Calculated properties

When Ti2AlN MAX phase (-3% biaxial strain in the (0001) plane, other dimensions held) is calculated with GGA-PBEsol, the electronic DOS in a window of about ±0.2 eV centered on the Fermi energy is 0.432 states/eV per atom, the E_strain is 32.12 meV/atom and the half-trace of the in-plane stress tensor (compression negative) is -14.19 GPa. When YAu2Tl (Fm-3m) (at 0.5 GPa) is calculated with r²SCAN, the electronic DOS in a window of about ±0.2 eV centered on the Fermi energy is 0.421 states/eV per atom and the mean Fermi speed is 8.942 10⁵ m/s. When Sr3ZrTi2O9 (P4/mmm) (+1.5% biaxial strain in the (001) plane) is calculated with rigid-ion Morse (force field), the E_strain is 5.826 meV/atom and the half-trace of the in-plane stress tensor (compression negative) is 4.658 GPa. We ran MS2 on MnRh3B2C2 (P-6m2) and found that its electronic DOS in a window of about ±0.2 eV centered on the Fermi energy is 0.278 states/eV per atom. We ran r²SCAN on ThRu2Pb2 (I4/mmm) and found that its calculated bandgap energy is 0.0 eV. Experiment gives ZnTe (phase not stated) a hole mass of 0.6 m_e (300 K, zincblende and wurtzite not distinguished). When ZnTe (P63mc) is calculated with revPBE+D3, the directional harmonic mean hole mass ⟨1/m_h*⟩⁻¹ is 0.240 m_e. We ran LDA on IrCu3 (Fm-3m) and found that its formation energy per atom is 0.2 eV per atom. We ran r²SCAN on InAlN2 (Cm) (+2.4% uniaxial strain along [010]) and found that its directional harmonic mean hole mass ⟨1/m_h*⟩⁻¹ is 0.512 m_e, its E_strain is 5.124 meV/atom and its uniaxial stress (+ tensile, − compressive) is 5.311 GPa. When unstrained Bi2S3 (phase not stated) is measured, the band gap is 1.3 eV (direct, approximate). When Bi2S3 (R-3m) (-1.5% biaxial strain in the (0001) plane) is calculated with PBEsol0, the calculated bandgap energy is 2.0 eV. We ran PET-OMat-S (machine-learned potential) on Li2PbGeS4 (P-421m) and found that its formation energy per atom is -0.6 eV per atom. When TaNbC (P3m1) (P3m1 order with 30% unlike pairs) is calculated with MACE-MPA-0 (machine-learned potential), the average volume per atom is 14 Å3/atom. We ran LDA on a 2D sheet of GaSe and found that its IP is 5.9 eV. When Ge2Ga2Te5 (P-3m1) (+3% biaxial strain in the (0001) plane) is calculated with r²SCAN+rVV10, the (0001) out-of-plane strain is -3.154 %. When K2Be2AsSb (P-6m2) is calculated with PBE0@PBE, the calculated direct gap E_g,dir is 1.975 eV. When BaSrHf2O6 (Amm2) is calculated with PW91, the effective mass of electrons is 0.46 m_e. When SnSiGe2 (P3m1) (+3% biaxial strain in the (0001) plane) is calculated with PET-OMAD-S (machine-learned potential) (remark: without LO-TO splitting), the highest-frequency Γ mode without LO–TO splitting is 327 1/cm. Measurements on unstrained TiO2 (P42/mnm) find a volume of 10.41 Å³/atom (diffraction). We ran PET-OMAD-S (machine-learned potential) on TiO2 (P3221) (+1.6% biaxial strain in the (0001) plane) and found that its average volume per atom is 20 Å3/atom. We ran GGA-PBE on MgZn3S2Se2 (P3m1) (-0.75% uniaxial strain along [0001]) and found that its mean lateral strain ε_lat is 0.193 %. When In2O3 (R3m) is calculated with RPBE+D3, the energy relative to the R-3c phase is 71.25 meV/atom. In experiments on unstrained BiTeCl (polar hexagonal layered, P63mc), the band gap is 0.7 eV (optical spectroscopy). When BiTeCl (P63mc) (+0.75% uniaxial strain along [0001]) is calculated with HSEsol, the calculated direct gap E_g,dir is 1.775 eV. When HfNb2N3 (C2/m) (on the lattice of TaNb2N3) is calculated with SCAN, the calculated bandgap energy is 0.0 eV. When AlB5N6 (Cm) (-1.2% biaxial strain in the (100) plane) is calculated with PET-MAD-S 1.6 (machine-learned potential), the E_strain is 4.671 meV/atom and the half-trace of the in-plane stress tensor (compression negative) is -9.593 GPa. When HfZrN2 (P-6m2) is calculated with PET-OMat-S (machine-learned potential), the lowest zone-center optical phonon frequency (negative if imaginary) is 119.5 1/cm. When Co2Cu2AlGaAs2 (Pm) (+1.2% biaxial strain in the (100) plane) is calculated with optB88-vdW, the electronic DOS in a window of about ±0.2 eV centered on the Fermi energy is 0.411 states/eV per atom. We ran rev-vdW-DF2 on MgSn5O6 (P4mm) (-1.5% biaxial strain in the (001) plane) and found that its E_strain is 4.580 meV/atom and its half-trace of the in-plane stress tensor (compression negative) is -2.629 GPa. When Ge2SnSiO8 (Pmmm) (on the lattice of Hf2SnSiO8) is calculated with GGA-PBEsol, the calculated bandgap energy is 0.0 eV. When ZrSiS (P4/nmm) is measured, the volume is 16.86 Å³/atom (diffraction). We ran GGA-PBE on ZrSiS (P4/nmm) and found that its average volume per atom is 17 Å3/atom. When SnPbSi (Cm) (on the lattice of SnGeSi) is calculated with GGA-PBE, the calculated bandgap energy is 0.0 eV. When Cd4SeTe3 (C2/m) is calculated with r²SCAN, the mean distance between the cadmium site and the 6 closest atoms is 3.002 Å. We ran PW91 on ZrGeO4 (Cmmm) and found that its directional harmonic mean hole mass ⟨1/m_h*⟩⁻¹ is 1.658 m_e. When FeTaO4 (Cmmm) is calculated with HSE (remark: not the ground state), the total magnetic moment per atom is 0.8 Bohr magnetons per atom. Experimentally, GaP (F-43m) at ambient pressure has a volume of 20.24 Å³/atom (diffraction). We ran LDA on GaP (P63/mmc) (at 1.5 GPa) and found that its average volume per atom is 21 Å3/atom.